Q: What does r2SCAN give for CrB-type YCo?
A: The density is 5.87 g/cm³, the energy above competing phases is 17 meV/atom, the cohesive energy is 4.52 eV/atom and the states at Fermi level is 0.26 per eV per atom.

Task: estimate the r²SCAN+rVV10 result for ordered Mg₀.₂Zn₀.₈Te(11-21) surface (P3m1).
Answer: surface energy 0.45 J/m²

Q: What does r²SCAN+U give for CuCrO2 (R-3m) (temperature: 300) (remark: without scattering by spins)?
A: The lattice thermal conductivity in its best direction at 300 K by the Boltzmann equation in r2SCAN+U is 73.35 W/(m K), the mean lattice thermal conductivity with one isotope of each element at 300 K by the Boltzmann equation in r2SCAN+U is 68.13 W/(m K), the lattice thermal conductivity along a at 300 K by the Boltzmann equation in r2SCAN+U is 62.26 W/(m K), the lattice thermal conductivity along b at 300 K by the Boltzmann equation in r2SCAN+U is 62.26 W/(m K) and the lattice thermal conductivity along c at 300 K by the Boltzmann equation in r2SCAN+U is 73.35 W/(m K).
Experiment gives it a thermal conductivity of 5.5 W/(m K) (polycrystal, 300 K).

Q: What does r2SCAN give for GeAs2 (Pmc21)?
A: The magnetic moment is 0.00 μB per atom.

Q: What does r²SCAN+U give for PbBiCrTiO₆ (R3)?
A: The shear modulus is 77 GPa and the Young's modulus is 197 GPa.

Q: What does r2SCAN give for Ni₃Si₂(110) surface (Cmcm) (no spin)?
A: The surface energy is 1.69 J/m².

Task: estimate the r2SCAN result for W₂CuGaAl₄ (P-4m2).
Answer: formation energy -0.16 eV per atom

Task: estimate the HSE06 result for MgZnSe4 (P21/c).
Answer: theoretical least direct gap 2.29 eV

Q: What does r2SCAN give for Hf₁₄Zr₂C₉ (R-3m)?
A: The density is 11.65 g/cm³, the energy above competing phases is 35 meV/atom, the cohesive energy is 7.61 eV/atom and the states at Fermi level is 0.45 per eV per atom.

Task: estimate the r²SCAN+rVV10 result for rock salt mercury polonide.
Answer: theoretical band gap 0.00 eV

Q: What does r²SCAN+U give for Ni₅Mn₃O₁₂ (R-3)?
A: The formation energy is -1.48 eV per atom.

Task: estimate the r²SCAN+rVV10 result for Ca₂NiTiO₅ (P2₁/m).
Answer: magnetic moment 0.00 μB per atom